Ta3B2 (#127) | DFT (PBE) | atomic volume: 12.7 A^3/atom
cubic CsO4Cl | DFT (PBE) (remark: doubtful: the cell's symmetry or starting geometry may have kept it from a lower structure) | mean nearest-neighbour (NN) spacing: 1.791 angstrom
ScZnInO4 (#160), neutral zinc-on-indium antisite defect, 28-atom cell | DFT (PBE) (remark: doubtful: a missing or small moment may come from starting with too little spin, or none) | total spin moment per cell: 0.000 μB | maximum spin magnetic moment on a single atom: 0.000 μB
FeCo3, (001)-oriented film, about 8 Å thick ({111} on the underlying cubic axes), with Cu for the outermost Fe | DFT-LDA | work function Φ: 5.29 eV
Ga2AlAsSb2(100) (#44), 8.6 Å film | r2SCAN meta-GGA | ionisation energy: 4.88 eV
cubic cadmium selenide(110) (#216), 8.7 Å film | DFT (PBEsol) | calculated lowest direct band-gap energy E_dir: 1.327 eV [expt.: bulk CdSe (zincblende, F-43m): band gap 1.7 eV (300 K)]
ordered Ga0.5Al0.5As(11-20) (#156), 8.0 Å film | PET-MAD-S 1.6+D3(BJ) (machine-learned potential) | E_surf: 0.84 J/m^2
Ga2AlN3 (Cm), C substituting for N (site 4 of 6), 5.56% C | DFT-LDA (remark: doubtful: the moment doesn't fit the electron count, so bands are partly filled on this k-mesh) | total spin moment per cell: 0.845 μB | maximum spin magnetic moment on a single atom: 0.322 μB
Al5InP2As3Sb (#1) | PET-MAD-S 1.6 (machine-learned potential) | incompressibility: 66 GPa
Ni2Al5(110) (#12), 10.6 Å film | DFT-LDA | calculated band gap: 0.00 eV
NaBiS2 (sodium bismuth sulfide) (#166), (11-20) surface plane, 4.0 Å film | MACE-MPA-0+D3(BJ) (machine-learned potential) | E_surf: 0.51 J/m^2
Mg4ZnO5, (100) film, about 9 Å thick ({211} on the underlying cubic axes), with Sn for the outermost Mg | HSE06 hybrid DFT | calculated lowest direct band-gap energy E_dir: 2.168 eV
InMnH3 (#160) | DFT-LDA | D(E) averaged from about 0.4 eV below to about 0.4 eV above EF: 0.384 states/eV per atom | near-EF spin polarization: -26.17 % | maximum spin magnetic moment on a single atom: 1.012 μB
NaC (sodium carbide) (#142), (110) surface plane, 4.7 Å film | DFT (PBEsol) | electron affinity χ: 0.84 eV
Ga2AlAs2Sb(11-20) (#156), 6.2 Å film | HSE06 hybrid DFT | calculated lowest direct band-gap energy E_dir: 0.952 eV
ordered W0.5Mo0.5O3 (#31), 2D sheet, 1 layer | r2SCAN+rVV10 (remark: doubtful) | electron affinity χ: 6.89 eV
Mg2SnSiN4 (I-4), (100) surface, 4.7 Å film | r2SCAN+D3(BJ) | electron affinity χ: 3.33 eV
ordered GaTe0.5Se0.5 (#156), 2D sheet, 3 layers | HSEsol | calculated lowest direct band-gap energy E_dir: 1.277 eV [expt.: GaTe0.5Se0.5 (alloy, monoclinic, C2/m): band gap 1.8 eV (nanostructure, photoluminescence)]
YScN2 (#156), neutral interstitial lithium atom, 36-atom cell, from the pure elements | DFT (PBEsol) | E_f: 1.53 eV
CsAgO (I4/mmm) | B3LYP | calculated widest band gap in the vicinity of the Fermi level: 3.173 eV | calculated E_LUMO − E_HOMO: 3.173 eV
Li2AgAlN2(100) (#31), 9.7 Å film | HSE06@PBE (remark: doubtful: the cells may differ in a second way, such as a distortion that only some of them made, so their differences needn't come from the stated change) | electron affinity χ: 1.75 eV
TaNbWP3 (#156), vanadium on the tantalum site, 1 in 4 | optB86b-vdW | D(E) averaged from about 0.4 eV below to about 0.4 eV above EF: 0.364 states/eV per atom
MnFe2Ni3 (#47) | DFT (PBEsol) | atomic volume: 10.7 A^3/atom
Sb2BiBrI2 (#4) | PET-MAD-S 1.6+D3(BJ) (machine-learned potential) (remark: doubtful: it relaxed to a cell whose proportions differ from the given one's by over 8%) | incompressibility: 23 GPa